r2SCAN+rVV10 run on Cl6 K1 Pb2 [P42/mnm, no. 136] finished: Pb–Cl nearest-neighbor distance = 2.76 angstrom, K–Cl nearest-neighbor distance = 3.02 angstrom
r²SCAN run on Au3 Ga5 Y2 [P-4m2, no. 115] finished: Y 4d electron count per atom (filled states) = 2.0, occupied Y 4d band center relative to the Fermi level = -2.47 eV, Au 5d electron count per atom (filled states) = 9.5, occupied Au 5d band center relative to the Fermi level = -5.49 eV, Ga 4s electron count per atom (filled states) = 1.1, occupied Ga 4s band center relative to the Fermi level = -6.97 eV
r²SCAN run on B1 In1 Pt1 Rh2 [P4/mmm, no. 123] finished: density of states at the Fermi level with spin-orbit coupling = 0.10 per eV per atom
r2SCAN+U shifted to the HSE06 gap run on Na1 O7 V3 [C2, no. 5] finished: computed absorption threshold measured from the band-gap energy = 0.21 eV, direct absorption onset at α = 10 μm⁻¹ = 2.59 eV, α at 589 nm (direct transitions only) = 0.00 per μm, ideal PCE at 0.5 μm absorber thickness (direct transitions only) = 13.1 %
HSE06 run on Cl6 Co1 Ho1 Tl1 [P312, no. 149] (remark: 4f levels left out) finished: computed minimum direct band gap = 3.84 eV, computed E_gap with SO coupling = 3.86 eV
r²SCAN run on Bi1 P2 S3 Sc6 [C2/m, no. 12] finished: imaginary part of the dielectric constant due to interband transitions at 0.5 eV = 34, imaginary part of the dielectric constant due to interband transitions at 0.75 eV = 24, imaginary part of the dielectric constant due to interband transitions at 1 eV = 9.1, imaginary part of the dielectric constant due to interband transitions at 1.25 eV = 6.3, imaginary part of the dielectric constant due to interband transitions at 1.5 eV = 6.9, imaginary part of the dielectric constant due to interband transitions at 2 eV = 7.7
r²SCAN run on La2 O6 Pt1 Zn1 [C2/m, no. 12] finished: computed minimum direct band gap = 2.11 eV, computed E_gap with SO coupling = 2.13 eV
r²SCAN run on Ir2 La1 Rh1 [R-3m, no. 166] finished: C_abs/V of a small sphere in water (400–700 nm) = 12 μm²/μm³, C_abs/V of a small sphere in water (700–1350 nm) = 3.1 μm²/μm³
r²SCAN run on Cu3 Ga1 Ge4 La2 [P-4m2, no. 115] finished: ⟨ε2^inter⟩ (800–2500 nm) = 37
r2SCAN+rVV10 run on Ge1 La1 Sb1 [Cmcm, no. 63] (remark: metallic, and in good metals electrons carry most of the heat) finished: κe at room temperature (Wiedemann–Franz, r2SCAN) = 33 W m⁻¹ K⁻¹, bulk-to-shear modulus ratio = 1.57, speed of longitudinal sound waves = 4.33 km s⁻¹, shear sound velocity = 2.54 km s⁻¹, average elastic wave velocity vm = 2.82 km s⁻¹, TD = 279 K, minimum lattice thermal conductivity κ_min = 0.58 W m⁻¹ K⁻¹
r²SCAN run on B2 Ga1 Ru5 Zr2 [P4/mbm, no. 127] finished: 4d-projected local density of states at the Fermi level per eV per zirconium atom = 0.44, 4d-projected local density of states at the Fermi level per eV per ruthenium atom = 0.80, 4s-projected local density of states at the Fermi level per eV per gallium atom = 0.006, 4p-projected local density of states at the Fermi level per eV per gallium atom = 0.19, 2p-projected local density of states at the Fermi level per eV per boron atom = 0.097
r²SCAN run on As1 Zn1 Zr4 [P4/mcc, no. 124] finished: ρλ along the worst axis = 17.1 ×10⁻¹⁶ Ω m²
r2SCAN+rVV10 run on Ba2MgAs2 [Cmc21] finished: band gap pressure coefficient = -22.2 meV/GPa, computed ∂Eg/∂(ln V) = 0.86 eV, computed direct band gap deformation potential ∂Eg,dir/∂ln V = -2.50 eV, bulk modulus under hydrostatic loading = 38.6 GPa
r²SCAN run on Sr2MnRh4Ge3 [P-4m2] finished: mean net atomic charge of Sr from Bader analysis = 1.39 e, mean net atomic charge of Mn from Bader analysis = 0.67 e, mean net atomic charge of Rh from Bader analysis = -0.85 e, mean net atomic charge of Ge from Bader analysis = -0.02 e
r²SCAN run on Nb5 Ta4 Ti2 [P-1, no. 2] finished: 3d-projected local density of states at the Fermi level per eV per titanium atom = 1.53, 5d-projected local density of states at the Fermi level per eV per tantalum atom = 1.07, 4d-projected local density of states at the Fermi level per eV per niobium atom = 1.05
r²SCAN run on Ba2 In2 Sr3 [C2/m, no. 12] finished: Sr–In nearest-neighbor distance = 3.52 angstrom, Ba–In nearest-neighbor distance = 3.65 angstrom
r²SCAN run on Cu3 In1 La3 [Cmcm, no. 63] finished: Re εr at 633 nm wavelength = -8.9, imaginary part of the dielectric constant at a wavelength of 633 nm = 18
r2SCAN+rVV10 run on Bi5 Sb1 Sc6 [C2/m, no. 12] finished: C_abs/V of a small sphere in water (400–700 nm) = 12 μm²/μm³, C_abs/V of a small sphere in water (700–1350 nm) = 4.0 μm²/μm³
r²SCAN run on Na2LuMoO4(PO4) [Ibca] finished: conduction-band density-of-states effective mass = 5.2 m_0, conduction-band effective DOS at room temperature = 3e+20 per cm³, energy separation to the next conduction band = 0.00 eV, hole effective mass = 12 m_0, mdh* = 13 m_0, hole effective density of states (Nv) at room temperature = 1.2e+21 per cm³
r2SCAN+U run on Mn1 O8 P2 Ti1 [R3, no. 146] finished: second-order elastic constant C15 = -1.3 GPa
r²SCAN run on B2 Fe5 Si1 Ti2 [P4/mbm, no. 127] finished: ΔEf = -0.39 eV atom⁻¹
r2SCAN+rVV10 run on C10H11NOS [P-1, no. 2] finished: E_above_hull = 152 meV per atom, atomisation energy per atom = 4.87 eV atom⁻¹, mass per unit volume = 1.52 g/cc
r²SCAN run on Co4Pt [Imma] finished: average Bader volume of Co = 10.4 Å³, average Bader volume of Pt = 17.6 Å³
HSE06 run on brannerite-type manganese(II) metavanadate [C2/m, no. 12] finished: computed minimum direct band gap = 2.33 eV; vs experimental value: smallest direct gap = 1.44 eV (powder, diffuse reflectance)